Computed values

tungsten oxytrichloride [P4<sub>2</sub>/mnm]; DFT-HSE06; computed E<sub>g</sub>: 1.1 eV
RbPb<sub>2</sub>Br<sub>5</sub> [I4/mcm]; DFT-r2SCAN; computed E<sub>g</sub>: 3.4 eV; vs lab value: optical gap = 3.51 eV (tetragonal layered, powder, optical absorption spectroscopy)
Na<sub>4</sub>CuNiS<sub>4</sub> [P-1]; DFT-r2SCAN; computed E<sub>g</sub>: 0.1 eV
RbTaO3 [P4mm]; DFT-HSE06; computed E<sub>g</sub>: 3.9 eV
CrTiN<sub>2</sub> [R-3m]; DFT-r2SCAN; computed E<sub>g</sub>: 0.0 eV
LiCo<sub>5</sub> [C2/m]; DFT-PBE; computed E<sub>g</sub>: 0.0 eV
RbSrPS<sub>4</sub> [P2<sub>1</sub>]; DFT-PBE; computed E<sub>g</sub>: 2.7 eV
manganese metagermanate [R3c]; r²SCAN+U; computed E<sub>g</sub>: 1.7 eV
cesium hexafluorostannate [P-62m]; HSEsol; computed E<sub>g</sub>: 5.8 eV
Cu<sub>2</sub>Mg<sub>3</sub>S<sub>4</sub> [P-43m]; DFT-HSE06; computed E<sub>g</sub>: 2.4 eV
BaCrS<sub>2</sub> [P4/nmm]; DFT-PBE; computed E<sub>g</sub>: 0.1 eV
Ra<sub>2</sub>BiPaO<sub>6</sub> [I4/m]; DFT-r2SCAN; computed E<sub>g</sub>: 2.8 eV